DFT results

Q: What does vdW-DF-cx give for Ag2Tl3Zn3 (R32, No. 155)?
A: The computed energy gap is 0.00 eV.

Task: estimate the RS-DDH result for Ge2O6Ti (P-31m, No. 162).
Answer: computed energy gap 3.80 eV

Task: estimate the B3LYP result for GeNa2Te4Zn (I-4, No. 82).
Answer: computed energy gap 2.26 eV

Task: estimate the hybrid DFT (HSE06) result for Cs2BaCdAs2 (I4mm).
Answer: computed energy gap 0.95 eV

Task: estimate the DFT (r2SCAN) result for Bi2O7Si2 (C2/m, No. 12).
Answer: computed energy gap 2.73 eV

Task: estimate the hybrid DFT (HSE06) result for MoS6SrW (C2/m, No. 12).
Answer: computed energy gap 1.06 eV

Task: estimate the SCAN0 result for C11H20N2O3 (P1, No. 1) (at p = 4 GPa).
Answer: computed energy gap 7.44 eV

Task: estimate the hybrid DFT (HSE06) result for BaCa2N4SrZn2 (Amm2, No. 38).
Answer: computed energy gap 1.42 eV

Q: What does hybrid DFT (HSE06) give for As3Ba (P21/c, No. 14)?
A: The computed energy gap is 1.60 eV.

Task: estimate the HSE06+D3(BJ) result for C14N2H6SeS (P1, No. 1).
Answer: computed energy gap 2.15 eV

As measured, unstrained O2Ti (anatase, I41/amd) has a band gap of 3.3 eV (powder, UV-vis diffuse reflectance).
Q: What does hybrid DFT (HSE06) give for baddeleyite-type O2Ti (P21/c, No. 14) (+3% [010] uniaxial strain, lateral dimensions fixed)?
A: The computed energy gap is 3.86 eV.

In the lab, GaLaO3 (orthorhombic perovskite, Pnma) shows a band gap of 4.4 eV.
Task: estimate the hybrid DFT (HSE06) result for rhombohedral GaLaO3.
Answer: computed energy gap 5.47 eV

Task: estimate the GAM result for C12H4F4Cl2Se2 (P-1, No. 2).
Answer: computed energy gap 1.67 eV

Q: What does M11 give for Mg2Se5TeZn4 (Cm, No. 8)?
A: The computed energy gap is 7.10 eV.

Task: estimate the rVV10 result for CIN (R3m, No. 160) (at p = 4 GPa).
Answer: computed energy gap 3.62 eV

Task: estimate the GW (G₀W₀@r²SCAN) result for La2NaO4Rb (P-6m2, No. 187).
Answer: computed energy gap 5.08 eV

Task: estimate the DD-RSH-CAM result for C4H12Ag2N4O8Pt (P21/c, No. 14) (at p = 1.5 GPa).
Answer: computed energy gap 4.80 eV

Q: What does SCAN give for β1-Cu3Al (Fm-3m) (+0.5% uniaxial strain along [111])?
A: The computed energy gap is 0.00 eV.

Q: What does hybrid DFT (HSE06) give for PbS5Sr4 (I4/mmm, No. 139)?
A: The computed energy gap is 1.98 eV.

Task: estimate the WC result for YPdGeSi (Cmcm) (+1% biaxial strain in the (010) plane).
Answer: computed energy gap 0.00 eV

Q: What does r²SCAN+D3(BJ) give for C12H12Cl4N2Pt (P-1, No. 2)?
A: The computed energy gap is 1.10 eV.

Measurements on unstrained IrNb3 (A15, Pm-3n) find a band gap of 0 eV (a metal, no gap).
Q: What does hybrid DFT (HSE06) give for A15 IrNb3 (ε_biax = -1.2% in the (111) plane)?
A: The computed energy gap is 0.00 eV.

Q: What does hybrid DFT (HSE06) give for HgS4Sn2Zn (Cm, No. 8)?
A: The computed energy gap is 1.13 eV.

Task: estimate the DFT (PBEsol) result for PtS4Sn (P2/c, No. 13).
Answer: computed energy gap 0.88 eV

Task: estimate the LC-ωPBE result for Mg3Nb6O11 (P-3m1, No. 164) ((10-10) plane strained biaxially by +1.5%, remaining dimensions unchanged).
Answer: computed energy gap 6.41 eV

Q: What does TASK give for CdMoO6Sr2 (Fm-3m, No. 225)?
A: The computed energy gap is 2.86 eV.

Q: What does WC give for AlFeSn (I4mm, No. 107) (in the FeAlGe lattice)?
A: The computed energy gap is 0.00 eV.

Q: What does r²SCAN+D3(BJ) give for C14H14N4O6 (P-1, No. 2) (uniaxially strained by -1.5% along [100])?
A: The computed energy gap is 2.19 eV.

Task: estimate the hybrid DFT (HSE06) result for Mg3Cd2ZnSe6 (P3m1).
Answer: computed energy gap 2.17 eV

Q: What does rVV10 give for C10H10Fe (P21/c, No. 14)?
A: The computed energy gap is 2.48 eV.

Q: What does DFT (r2SCAN) give for LiS (P63/mmc, No. 194)?
A: The computed energy gap is 1.42 eV.

As measured, unstrained AgGaS2 (chalcopyrite, I-42d) has a band gap of 2.64 eV (298 K, direct).
Task: estimate the hybrid DFT (HSE06) result for AgGaS2 (R-3m) (+0.75% shear strain between [11-20] and [1-100]).
Answer: computed energy gap 1.79 eV